Formation energy: theory against experiment

monocarboaluminate (Ca4Al2(CO3)(OH)12·5H2O)
- calculated, r²SCAN+rVV10: -1.766 eV/atom
- lab: -8250 kJ/mol for Ca4Al2(CO3)(OH)12(H2O)5, or -1.745 eV/atom (formation enthalpy, 298 K)

Mn3Al2Si3O12 (Ia-3d)
- calculated, PBE: -2.382 eV/atom
- calculated, PBE0: -2.727 eV/atom
- calculated, LDA: -2.644 eV/atom
- calculated, r2SCAN: -2.802 eV/atom
- calculated, HSE06: -2.712 eV/atom
- lab: -5686.9 kJ/mol, or -2.947 eV/atom (formation enthalpy, spessartine, 298 K)
- lab: -5693.6 kJ/mol, or -2.9505 eV/atom (formation enthalpy, spessartine, 298 K)

rutile CrO2 (P42/mnm)
- calculated, HSE06: -1.885 eV/atom
- calculated, LDA: -2.2 eV/atom
- calculated, PBE0: -1.888 eV/atom
- calculated, PBE: -1.906 eV/atom
- calculated, r2SCAN: -2.185 eV/atom
- lab: -139.2 kcal/mol, or -2.012 eV/atom (formation enthalpy, 298 K)
- lab: -598 kJ/mol, or -2.066 eV/atom (formation enthalpy, 298 K)

hexagonal Mg2Ni (P6222)
- calculated, LDA: -0.178 eV/atom
- calculated, r2SCAN: -0.123 eV/atom
- calculated, PBEsol: -0.155 eV/atom
- calculated, PBE: -0.179 eV/atom
- calculated, PET-OMat-S (machine-learned potential): -0.169 eV/atom
- lab: -39.57 kJ/mol, or -0.1367 eV/atom (formation enthalpy, calorimetry)
- lab: -36.3 kJ/mol, or -0.1254 eV/atom (formation enthalpy, calorimetry)
- lab: -39.7 kJ/mol, or -0.137 eV per atom (formation enthalpy, by calorimetry)
- lab: -12.4 kcal/mol, or -0.179 eV/atom (formation enthalpy, hexagonal, 298 K)